{"compound": "Ru3Si", "space_group": "Fm-3m", "method": "DFT-LDA", "density of states within about 0.2 eV of the Fermi level [states/eV per atom]": 1.617, "mean Fermi velocity [10⁵ m/s]": 2.146, "spin polarisation near the Fermi level [%]": 7.86, "largest spin moment on one atom [μB]": 0.680}
{"compound": "Pd2Co3In3", "space_group": "P-62m", "method": "SOGGA11", "density of states within about 0.2 eV of the Fermi level [states/eV per atom]": 1.165, "spin polarisation near the Fermi level [%]": -68.53, "largest spin moment on one atom [μB]": 1.383}
{"compound": "tetragonal RuNiCuAl2", "space_group": "#107", "method": "OFR2", "density of states within about 0.2 eV of the Fermi level [states/eV per atom]": 0.441}
{"compound": "rhombohedral In3BP4", "space_group": "#160", "method": "vdW-DF-cx", "density of states within about 0.2 eV of the Fermi level [states/eV per atom]": 0.037}
{"compound": "tetragonal HfRu2Cd", "space_group": "#123", "method": "DFT (PBEsol)", "density of states within about 0.2 eV of the Fermi level [states/eV per atom]": 1.050, "mean Fermi velocity [10⁵ m/s]": 2.949, "spin polarisation near the Fermi level [%]": -20.38, "shear modulus (Hill average) [GPa]": 79.40, "Young's modulus (Hill average) [GPa]": 209.9, "elastic constant C11 [GPa]": 311.6}
{"compound": "cubic Zr3ZnN", "space_group": "#221", "method": "MS1", "density of states within about 0.2 eV of the Fermi level [states/eV per atom]": 0.502}
{"compound": "orthorhombic InLa2", "space_group": "#63", "method": "HSEsol", "density of states within about 0.2 eV of the Fermi level [states/eV per atom]": 0.807}
{"compound": "1T-PdSe2", "space_group": "#164", "method": "HISS", "density of states within about 0.2 eV of the Fermi level [states/eV per atom]": 0.257, "mean Fermi velocity [10⁵ m/s]": 4.489}
{"compound": "Cd2Ag3", "space_group": "Immm", "method": "LDA (VWN)", "density of states within about 0.2 eV of the Fermi level [states/eV per atom]": 0.277}
{"compound": "Ru5Ni", "space_group": "P-6m2", "system": "at 5 GPa", "method": "r2SCAN meta-GGA", "density of states within about 0.2 eV of the Fermi level [states/eV per atom]": 0.901}
{"compound": "trigonal Mn6N", "space_group": "#162", "system": "biaxially strained by +1.6% in the (0001) plane, cell otherwise fixed", "method": "r²SCAN+rVV10", "density of states within about 0.2 eV of the Fermi level [states/eV per atom]": 1.051, "energy relative to the unstrained cell [meV/atom]": 11.11, "mean in-plane stress, positive in tension [GPa]": 10.74}
{"compound": "cubic HfAuCuAl", "space_group": "#216", "method": "r²SCAN+SOC", "density of states within about 0.2 eV of the Fermi level [states/eV per atom]": 0.302, "mean Fermi velocity [10⁵ m/s]": 7.434}
{"compound": "tetragonal NbNiGe", "space_group": "#139", "method": "SOGGA", "density of states within about 0.2 eV of the Fermi level [states/eV per atom]": 0.688, "energy relative to the P4/nmm structure [meV/atom]": -1.54}
{"compound": "Heusler Co2FeSi", "method": "LAK", "density of states within about 0.2 eV of the Fermi level [states/eV per atom]": 0.143, "spin polarisation near the Fermi level [%]": 95.66, "largest spin moment on one atom [μB]": 3.127, "lab value": "ordered moment = 2.6 μB (L2_1 full Heusler, for Fe, 300 K, XMCD at L2)"}
{"compound": "Y6O", "space_group": "P-31m", "method": "TPSS", "density of states within about 0.2 eV of the Fermi level [states/eV per atom]": 1.431}
{"compound": "TiN", "system": "-1.2% equibiaxial strain in (111)", "method": "DFT-LDA", "density of states within about 0.2 eV of the Fermi level [states/eV per atom]": 0.388, "mean Fermi velocity [10⁵ m/s]": 7.414, "Drude plasma energy (mean over directions) [eV]": 8.079, "Drude plasma energy (in the basal plane) [eV]": 8.132, "Drude plasma energy (along c) [eV]": 7.971, "resistivity times mean free path, ρλ (mean over directions) [10⁻¹⁶ Ω m²]": 5.823, "lab value": "unstrained TiN (Fm-3m): plasma energy = 7 eV"}
{"compound": "tetragonal NbNi2Si2", "space_group": "#139", "method": "vdW-DF2", "density of states within about 0.2 eV of the Fermi level [states/eV per atom]": 0.602}
{"compound": "CuO", "space_group": "F-43m", "method": "HISS", "density of states within about 0.2 eV of the Fermi level [states/eV per atom]": 0.811, "mean Fermi velocity [10⁵ m/s]": 4.074}
{"compound": "trigonal BaLu2O3", "space_group": "#164", "method": "DFT-LDA", "density of states within about 0.2 eV of the Fermi level [states/eV per atom]": 0.369}
{"compound": "rhombohedral PdPt2Te3Se3", "space_group": "#146", "method": "rVV10", "density of states within about 0.2 eV of the Fermi level [states/eV per atom]": 0.416}
{"compound": "A15 Nb3Si", "space_group": "Pm-3n", "system": "+1% uniaxial strain along [110]", "method": "optB86b-vdW", "density of states within about 0.2 eV of the Fermi level [states/eV per atom]": 1.357, "energy relative to the unstrained cell [meV/atom]": 0.993, "uniaxial stress, positive in tension [GPa]": 1.928}
{"compound": "trigonal TiVRuC", "space_group": "#164", "method": "optB86b-vdW", "density of states within about 0.2 eV of the Fermi level [states/eV per atom]": 0.702}
{"compound": "trigonal Sb2AlP2As", "space_group": "#164", "method": "HSE06 hybrid DFT", "density of states within about 0.2 eV of the Fermi level [states/eV per atom]": 0.324, "shear modulus (Hill average) [GPa]": 42.12, "Young's modulus (Hill average) [GPa]": 109.1, "elastic constant C11 [GPa]": 132.5, "elastic constant C12 [GPa]": 64.61, "elastic constant C13 [GPa]": 67.38}
{"compound": "orthorhombic Hf2Mo", "space_group": "#63", "system": "fixed Ta2Mo cell", "method": "HSEsol+SOC", "density of states within about 0.2 eV of the Fermi level [states/eV per atom]": 0.742}